First-principles data

We ran GGA-PBEsol on NiSn (Pnma) (-2.25% uniaxial strain along [001]) and found that its longest distance from Sn to its first shell of neighbours is 2.672 Å and its mean transverse strain is 0.760 %. We ran GGA-PBE on a nanosheet of BiPSeTe2 and found that its mean distance to the nearest neighbour is 2.881 Å, its height between the outermost atoms is 6.878 Å, its lattice constant a is 4.080 Å and its mean distance from the P site to its 6 nearest neighbours is 2.791 Å. We ran GW (G0W0@PBE) on FeSi-type RuSi (P213) and found that its calculated band gap is 0.39 eV. Measurements on RuSi (P213) find a band gap of 0.26 eV (electrical transport). We ran PET-OMat-S (machine-learned potential) on RbSr2AsBr2 (P-6m2) (remark: without LO-TO splitting) and found that its highest zone-center phonon is 178 cm-1. We ran GGA-PBE on Ti8C5 (R-3m) (-1.2% biaxial strain in the (0001) plane) and found that its volume is 12.2 Å³/atom. We ran GLLB-SC on MgCd2Zn3O6 (Cm) and found that its calculated smallest direct gap is 2.058 eV. When B2 CoFe (-1% biaxial strain in the (001) plane) is calculated with GGA-PBE, the volume is 11.4 Å³/atom. Experimentally, unstrained CoFe (Pm-3m) has a volume of 11.66 Å³/atom (diffraction). We ran PET-OMat-S+D3(BJ) (machine-learned potential) on zincblende InP (+2% biaxial strain in the (001) plane, other dimensions held) and found that its energy relative to the unstrained cell is 8.566 meV/atom and its mean in-plane stress, positive in tension is 2.567 GPa. We ran r²SCAN on MoSi2C3 (P3m1) (+1.5% biaxial strain in the (0001) plane, other dimensions held) and found that its calculated band gap is 0.00 eV. When SnTeO4 (Pnma) is calculated with HSE06@PBE, the calculated smallest direct gap is 2.751 eV. We ran r²SCAN on TaNbCN (P3m1) and found that its lowest optical phonon at the zone centre (negative if imaginary) is 102.6 cm⁻¹. When Hf4W2BN (P-3m1) is calculated with revPBE (remark: doubtful: it includes the strain energy of another functional's geometry), the formation energy is -0.23 eV/atom. When In3PAsSb (Cm) (+2.25% biaxial strain in the (001) plane, other dimensions held) is calculated with HSE (remark: doubtful: the step to a band edge, which was taken from another method's bands, may not hold here), the calculated band gap is 0.00 eV. We ran GGA-PBE on Fe2PtNi (P2/m) (+1.5% uniaxial strain along [010]) and found that its volume is 12.9 Å³/atom. We ran LDA (VWN) on LaAg2 (Imma) (+3% biaxial strain in the (010) plane) and found that its density of states within about 0.2 eV of the Fermi level is 0.907 states/eV per atom. We ran GGA-PBE on MnNi2Zn (Pmmm) (+1.5% shear strain between [010] and [100]) and found that its magnetic moment is 1.08 μB/atom.